Calculated properties

A neutral Ni vacancy in Ni2ZnGe (Fm-3m) (32-atom cell) was studied in LDA, where its density of states within about 0.4 eV of the Fermi energy equals 0.514 states/eV per atom.
A (100) slab of stishovite (silicon(IV) oxide) (P4_2/mnm) (film thickness 6.4 Å) was studied in HSE06@PBE, where its calculated minimum direct band gap equals 6.498 eV. As measured, bulk SiO2 (P42/mnm) has an optical gap of 8.75 eV (single crystal, 290 K, optical absorption threshold).
Within PBE, the MgZnTe2(100) surface (Pmn2_1) (film thickness 8.9 Å) is found to have a mean nearest-neighbour distance of 2.662 Å, a vertical distance between the film's topmost and bottommost nuclei of 7.337 Å and a shortest nearest-neighbor distance of 2.589 Å.
the HfCo2Si(110) surface (P4/mmm) (film thickness 7.9 Å) was studied in PBEsol, where its surface formation energy equals 1.82 J/m2.
Within LDA, the TiCu2(001) surface (Cmcm) (film thickness 8.7 Å) is found to have a workfunction of 4.82 eV.
A neutral phosphorus-on-nickel antisite defect (P_Ni) in NiSi3P4 (Fmm2) (referenced to the elemental phases, 32 atoms per supercell, biaxial ε∥ = +0.75% in (110)) was studied in PBE (remark: doubtful: it includes the strain energy of another functional's geometry), where its energy of formation equals 3.91 eV.
A tantalum atom occupying a tungsten lattice site (Ta_W) in tetragonal tungsten monoboride (x_Ta = 5%) was studied in LDA, where its density of states within about 0.4 eV of the Fermi energy equals 0.302 states/eV per atom.
Within PBE, the CoPd2Ni3(010) surface (Amm2) (film thickness 7.5 Å) is found to have a mean nearest-neighbour distance of 2.440 Å, a vertical distance between the film's topmost and bottommost nuclei of 5.822 Å and a shortest nearest-neighbor distance of 2.338 Å.
Within LDA, neutral oxygen in an interstitial position (O_i) in WMo3N4 (P-3m1) (32-atom host supercell, chemical potentials taken from the elemental phases) (remark: doubtful) is found to have an energy of formation of 2.91 eV.
Within PBEsol, Sb substituting for Si (site 3 of 3) in VSi5C6 (P-4m2) (10% Sb) is found to have a density of states within about 0.4 eV of the Fermi energy of 0.253 states/eV per atom, a spin polarization near the Fermi level of 7.19 %, a cell spin magnetic moment of 0.304 Bohr magnetons and a largest atomic spin magnetic moment of 0.129 Bohr magnetons.
Li2VO2 (C2/m) was studied in PBE, where its largest atomic spin magnetic moment equals 2.813 Bohr magnetons.
the TaW6(010) surface (Fmmm) (film thickness 4.5 Å) was studied in r²SCAN (remark: doubtful), where its density of states within about 0.2 eV of the Fermi energy equals 1.023 states/eV per atom.